C8H8O5 (P-1): theory against experiment

Volume. Calculations give 9.17 Å³/atom with r²SCAN+rVV10. In the lab it is 9.77 Å³/atom (100 K, diffraction).